First-principles data

Within r2SCAN+U, CaVSiO5 (P21/c) is found to have a cell volume per atom of 11 Å3/atom.

TiSn2 (Fddd, No. 70) was studied in DFT (r2SCAN), where its cell volume per atom equals 22 Å3/atom.

Cu2CoSiO5 (C2/m) was studied in r2SCAN+U, where its cell volume per atom equals 11 Å3/atom.

TiVGaC (P63mc, No. 186) was studied in DFT (r2SCAN), where its cell volume per atom equals 13 Å3/atom.

AgCo(SO4)2 (C2/m, No. 12) (NM calculation) was studied in r2SCAN+rVV10, where its cell volume per atom equals 11 Å3/atom.

Experimentally, Sr4Bi3 (I-43d) has a volume of 36.81 Å³/atom (diffraction). Sr4Bi3 (I-43d, No. 220) was studied in DFT (r2SCAN), where its cell volume per atom equals 38 Å3/atom.

Experimentally, CsF (Fm-3m) has a volume of 27.11 Å³/atom (diffraction). rock-salt CsF (Fm-3m, No. 225) (NM calculation) was studied in DFT (r2SCAN), where its cell volume per atom equals 27 Å3/atom.

CuGa2AsS2 (I-4m2, No. 119) was studied in DFT (r2SCAN), where its cell volume per atom equals 20 Å3/atom.